How well do first-principles methods describe Na2Ge2Se5 (Pna21)?

### Volume
| source | value | notes |
|---|---|---|
| r2SCAN+rVV10 | 26.32 Å³/atom | calculated |
| measured | 26.54 Å³/atom | 293 K, diffraction |